DFT results

formula & space group & system & functional & remark & result & observed \\
\hline
Co2FeIn & P4/mmm & - & GGA-PBEsol & - & energy of formation 0.04 eV/atom & - \\
WAs & P6_3mc & - & GGA-PBEsol & doubtful: the cell is unstable against strain in DFT & elastic constant C11 112.2 GPa; elastic constant C12 217.1 GPa; elastic constant C13 147.3 GPa; elastic constant C33 430.5 GPa; elastic constant C44 13.12 GPa & - \\
Y4Ti3SnO14 & R-3m & +3% [1-100]/[11-20] shear strain & GGA-PBEsol & - & mean electron mass 1.48 m_e & - \\
cubic SrHfO3 & - & - & SevenNet-l3i5 (machine-learned potential) & - & volume 14.2 Å³/atom & - \\
Cd3S2Se & P3m1 & at 3 GPa & vdW-DF & - & volume 26.8 Å³/atom & - \\
InGaPSb & P3m1 & (0001)-plane biaxial strain: +1% & GGA-PBE & without LO-TO splitting & top optical phonon 292 cm-1 & - \\
RbIF2 & R-3m & - & GGA-PBEsol & - & hole mass (harmonic mean over directions) 2.001 m_e & - \\
ZrTi7N4 & Cm & (001) biaxial strain, ε∥ = +2%, ε⊥ = 0 & GFN1-xTB (tight binding) & doubtful: it relaxed to a cell whose proportions differ from the given one's by over 8% & energy relative to the unstrained cell 13.97 meV/atom; mean in-plane stress, positive in tension 7.914 GPa & - \\
MgP2SnS6 & - & sheet & HSE06@PBE & - & calculated band gap 2.62 eV & - \\
WMoCuAl5 & P4/mmm & - & SevenNet-l3i5 (machine-learned potential) & - & elastic constant C11 181.5 GPa; elastic constant C12 186.9 GPa; elastic constant C13 129.4 GPa; elastic constant C33 251.1 GPa; elastic constant C44 60.40 GPa & - \\
CdNi2Br6 & - & sheet, -1% uniaxial strain in its plane, at right angles to a shortest lattice vector & GGA-PBEsol & - & ionization energy 6.03 eV & - \\
CsBMo2O8 & P-3m1 & - & SevenNet-l3i5 (machine-learned potential) & - & volume 17.6 Å³/atom & - \\
CaSnSe2Te & - & sheet, on the lattice of PbSnSe2Te & rev-vdW-DF2 & - & density of states within about 0.2 eV of the Fermi level 0.869 states/eV per atom & - \\
SrMgSe2 & R-3m & (0001)-plane biaxial strain: -1.5% & PET-OMat-S+D3(BJ) (machine-learned potential) & - & energy relative to the unstrained cell 3.552 meV/atom; mean in-plane stress, positive in tension -1.563 GPa & - \\
Au2SiS3 & Cc & - & GGA-PBE & doubtful & hole mass (harmonic mean over directions) 0.827 m_e & - \\
ZnGeSi2N4 & I-4 & uniaxial [001] strain of -1% & GGA-PBEsol & - & volume 11.1 Å³/atom & - \\
HAsS3 & R-3 & - & r²SCAN & doubtful: it includes the strain energy of another functional's geometry & energy of formation 0.29 eV/atom & - \\
YSc3InN5 & Cmcm & - & GGA-PBE & doubtful & hole mass (harmonic mean over directions) 0.431 m_e & - \\
In6PtGe2O9 & Fm-3m & - & GGA-PBE & - & volume 14.8 Å³/atom & volume = 14.14 Å³/atom (293 K, diffraction) \\
Te2MoO9 & P-3m1 & under 15 GPa & GGA-PBE & - & lattice constant a 5.268 Å; lattice constant c 6.451 Å; density 5.304 g/cm³; mean distance to the nearest neighbour 1.860 Å; shortest distance from O to its first shell of neighbours 1.859 Å; longest distance from O to its first shell of neighbours 1.868 Å & - \\
K2TiWO6 & P4/mmm & - & GGA-PBEsol & - & density 5.595 g/cm³; mean distance to the nearest neighbour 2.079 Å; lattice constant a 3.901 Å; lattice constant c 7.918 Å; mean distance from the Ti site to its 6 nearest neighbours 1.992 Å & - \\
thortveitite-type Cd2As2O7 & - & - & GGA-PBE & - & density 5.117 g/cm³; mean distance to the nearest neighbour 1.805 Å; lattice constant a 7.107 Å; lattice constant b 9.214 Å; lattice constant c 4.936 Å; β of the conventional cell 102.2 ° & a = 6.945, b = 9.037, c = 4.853 Å (X-ray diffraction, on the paper's own axes) \\
CoNi2Si6 & P-3m1 & uniaxial [0001] strain of -2.4% & GGA-PBEsol & - & mean transverse strain 0.520 % & - \\
Cu2PbGeS4 & I-4 & (001)-plane biaxial strain: +2.4% & r²SCAN & - & lattice constant a 5.667 Å; lattice constant c 10.97 Å; density 5.044 g/cm³; mean distance to the nearest neighbour 2.362 Å; shortest distance from Cu to its first shell of neighbours 2.312 Å; longest distance from Cu to its first shell of neighbours 2.403 Å & - \\
NbSSe & - & 2D slab & r2SCAN+rVV10 & doubtful & work function 6.02 eV & - \\
sillimanite (Al2SiO5) & Pnma & (100) biaxial strain, ε∥ = +3%, ε⊥ = 0 & SevenNet-0 (machine-learned potential) & - & energy relative to the unstrained cell 22.76 meV/atom; mean in-plane stress, positive in tension 10.78 GPa & - \\
NbMoN2 & P3m1 & - & GGA-PBEsol & - & density of states within about 0.2 eV of the Fermi level 0.590 states/eV per atom; mean Fermi velocity 3.199 10⁵ m/s & - \\
HfZr2C3 & I4/mmm & - & GGA-PBE & - & density 8.523 g/cm³; mean distance to the nearest neighbour 2.334 Å; lattice constant a 3.316 Å; lattice constant c 14.07 Å; mean distance from the Zr site to its 6 nearest neighbours 2.347 Å & - \\
PbHg2SnO5 & P3m1 & - & LDA & - & calculated band gap 0.00 eV & - \\
Ta4Se5S3 & Cm & - & rev-vdW-DF2 & - & energy of formation -0.96 eV/atom & - \\
HfNbCN & P4/mmm & constrained to the TiNbCN lattice & PET-OMAD-S (machine-learned potential) & - & elastic constant C44 125.5 GPa; Poisson's ratio (Hill average) 0.289; longitudinal speed of sound in a polycrystal 7.403 km/s; transverse speed of sound in a polycrystal 4.033 km/s; elastic Debye temperature 616.9 K & - \\
Ca3SnCl8 & P3m1 & - & LDA & - & bulk modulus 23 GPa & - \\